DFT results

Ni3PdRu4Si4 (Pm, #6), neutral Pd antisite on the Si site (next to 2 Ni, 2 Pd and 5 Ru), supercell of 24 atoms | SCAN | DOS within ~0.4 eV of EF 0.754 states/eV per atom
Hf2Ti2NbC2N3 (Imm2) | r2SCAN meta-GGA | DOS within ~0.4 eV of EF 0.332 states/eV per atom | mixing energy relative to Hf2Ti2NbN5 and Hf2Ti2NbC5 in the Imm2 structure -58.70 meV atom⁻¹
Ba2P (R-3m, #166), (10-11) surface plane, slab thickness = 3.9 Å | WC | DOS within ~0.2 eV of EF 0.753 states/eV per atom
AlGaInP3 (Imm2, #44), neutral In antisite on the Ga site, 30-site supercell, all Δμ = 0 relative to the elemental phases | DFT (PBE) | defect formation energy 0.39 eV
N4Sn3 (P31c, #159), neutral Sn vacancy (site 2 of 2), 28-atom simulation cell, N-rich chemical potentials | DFT (PBE) (remark: doubtful: it includes the strain energy of another functional's geometry) | defect formation energy 8.66 eV
BeP2Si (R3m, #160), (11-20) surface plane, slab thickness = 7.2 Å | r2SCAN+D3(BJ) | calculated smallest valence-to-conduction band gap at the same k-point 1.115 eV
RuNiSi2 (P21) | DFT-LDA (remark: doubtful: it includes the strain energy of another functional's geometry) | formation energy per atom -0.66 eV/atom
MoSi2Ti (P2_1/m, #11), (010) surface plane, slab thickness = 5.9 Å | PET-OMat-S (machine-learned potential) | surface energy γ 1.86 J/m²
ZrTiGe2 (P-6m2), (11-20) surface, 4.0 Å film | DFT (PBE) | surface energy γ 1.67 J/m²
HfN3Zr2 (I4/mmm, #139), (001) surface plane, slab thickness = 13.6 Å | DFT (PBE) (remark: doubtful: it includes the strain energy of another functional's geometry) | surface energy γ 1.52 J/m²
MoTe4W (P2_1/m, #11), Sb on the Te site (site 1 of 4), 12.5% Sb doping | PBE+D3(BJ) | DOS within ~0.4 eV of EF 0.340 states/eV per atom
AsNb2O8Sb (Pm, #6) | PBE+D3(BJ) (remark: doubtful: the cell and its end members may not have kept one structure) | mixing energy relative to AsNbO4 and SbNbO4 in the Pmn21 structure -2.704 meV atom⁻¹
ZrSSe (P3m1), sheet, 4 layers | PBE+D3(BJ) (remark: doubtful) | ionization potential 5.76 eV
Bi2O2Se (I4/mmm, #139) | r2SCAN meta-GGA | a-axis length 3.897 Å | unit-cell parameter c 12.29 Å | calculated density 9.416 g cm⁻³ | ⟨dNN⟩ 2.516 Å | shortest interatomic distance 2.321 Å [measured: a = 3.88, c = 12.16 Å (tetragonal layered)]
AlIn3P4 (Cm, #8) | DFT (PBE) | a-axis length 13.69 Å | lattice constant b 4.126 Å | unit-cell parameter c 7.151 Å | calculated density 4.137 g cm⁻³ | ⟨dNN⟩ 2.476 Å | β (conventional cell) 99.97 degrees
Ba2ZnGe2O7 (P-421m), neutral Ba vacancy, 24-atom cell | DFT (PBEsol) | total spin moment per cell 2 Bohr magnetons | maximum local spin moment 0.178 Bohr magnetons
O6SnSr2Ti (Fm-3m, #225) | r2SCAN meta-GGA (remark: doubtful: it includes the strain energy of another functional's geometry) | mixing energy relative to SrTiO3 and SrSnO3 in the Pm-3m structure -1.125 meV atom⁻¹
Si (C2/m), (110) surface, 10.2 Å film, hydrogen-capped | PET-OMAD-S (machine-learned potential) | excess energy per unit surface area vs. the bulk and free H2 molecules 0.094 J/m²
NbS2Se2Sn (Cm, #8), 2D sheet, 1 monolayer | r2SCAN+rVV10 (remark: doubtful: it includes the strain energy of another functional's geometry) | formation energy per atom -0.66 eV/atom
BiIn (P4/nmm, #129), (001) surface plane, slab thickness = 9.8 Å | DFT (PBEsol) | ⟨dNN⟩ 3.048 Å | separation of the film's two opposite outermost atomic planes 8.535 Å | shortest interatomic distance 3.029 Å
NbO (Pm-3m), (110) surface, 4.0 Å film | DFT-LDA | surface energy γ 3.27 J/m²
Al2CNTi4 (P-3m1, #164) | DFT (PBE) | DOS within ~0.2 eV of EF 0.456 states/eV per atom
B3 AlAs, (110) surface plane, slab thickness = 4.1 Å | r2SCAN+rVV10 | ionization potential 5.92 eV [measured: AlAs (F-43m): ionisation energy 6 eV]
AgAlSSe (Cc, #9) | PET-OMAD-S+D3(BJ) (machine-learned potential) | mean atomic volume 21.5 Å3/atom